Calculated properties

| crystal | symmetry | measured | theory | remark | E_form [eV/atom] |
|---|---|---|---|---|---|
| Ti3MoN2 | Imm2, no. 44 | - | mBEEF | doubtful: it includes the strain energy of another functional's geometry | -1.1 |
| Zr2HfTi3O2 | Imm2, no. 44 | - | PBEsol | - | -1.5 |
| LuH2Br | R-3m | - | MACE-MPA-0+D3(BJ) (machine-learned potential) | - | -1.3 |
| CaY3Au4Li4 | Cm, no. 8 | - | r2SCAN+SOC | - | -0.6 |
| W7Ru | C2/m, no. 12 | - | r2SCAN+SOC | - | 0.1 |
| Co3Nb2O8 | P-1 | - | BEEF-vdW | doubtful: it includes the strain energy of another functional's geometry | -1.8 |
| Ta2WNb2 | I4mm, no. 107 | - | r2SCAN+SOC | - | 0.0 |
| Cd2Si2AsN3 | C2, no. 5 | - | MS-B86bl | doubtful: it includes the strain energy of another functional's geometry | -0.2 |
| Nb4Cu | C2/m | - | MACE-MPA-0 (machine-learned potential) | - | 0.1 |
| Nb4ZrS9Te | P3m1, no. 156 | - | r2SCAN+D3(BJ) | - | -1.3 |
| BaCuSn3 | I4mm, no. 107 | - | BEEF-vdW | - | -0.4 |
| HfZrW4 | F-43m | - | optB88-vdW | - | -0.2 |
| LaAuZn2Al | Imm2 | - | r²SCAN | - | -0.6 |
| CdAu2Al | Cm, no. 8 | - | LDA | doubtful: it includes the strain energy of another functional's geometry | -0.2 |
| layered perovskite strontium pyroniobate | Cmc2_1, no. 36 | - | r²SCAN | - | -3.2 |
| Pb2CuAuO4 | P4/mmm, no. 123 | - | MACE-MPA-0 (machine-learned potential) | - | -0.8 |
| Ga4NPAs2 | Pm | - | HSE06 | - | -0.3 |
| LaYSbSe | P2/m, no. 10 | - | HSE06 | - | -1.7 |
| Al3GaS4Se2 | Cm, no. 8 | - | HSE06 | - | -1.0 |
| Ga2Al5P4Sb3 | R3m, no. 160 | - | SevenNet-l3i5 (machine-learned potential) | - | -0.3 |
| Cs2RuClBr5 | I4mm, no. 107 | - | vdW-DF2 | - | -1.6 |
| Lu2SnSe | R-3m, no. 166 | - | r²SCAN | - | -1.3 |
| Ti2PtNiCu2Al2 | P-4m2, no. 115 | - | PBEsol | - | -0.6 |
| Ti2Ga | Cmcm, no. 63 | Ti2Ga (P63/mmc): formation enthalpy = -117 kJ/mol (give or take 0.015, by high-temperature direct synthesis calorimetry) | r²SCAN | - | -0.4 |
| Sc4SiGe3 | Cm, no. 8 | - | r²SCAN | - | -0.9 |
| MgNb2S6 | C2/m, no. 12 | - | MS0 | doubtful: it includes the strain energy of another functional's geometry | -0.9 |
| Pb2AlTaO6 | Pmm2, no. 25 | - | MACE-MPA-0 (machine-learned potential) | - | -2.3 |
| calcium difluoride | P4_2/mnm, no. 136 | CaF2 (Fm-3m): formation enthalpy = -1220 kJ/mol, or -4.215 eV/atom (298 K) | HSE06 | doubtful: it includes the strain energy of another functional's geometry | -4.0 |
| HfZrPt2Se4Te4 | Cm | - | HSE06+D3(BJ) | - | -0.9 |
| In5Ga2As7 | R3m, no. 160 | - | LDA | doubtful: it includes the strain energy of another functional's geometry | -0.2 |
| hexagonal vanadium disilicide | - | formation enthalpy = -125.6 kJ/mol (hexagonal) | LDA | - | -0.6 |
| Sr2K2NiO2S2 | I4/mmm | - | HSE06 | - | -1.6 |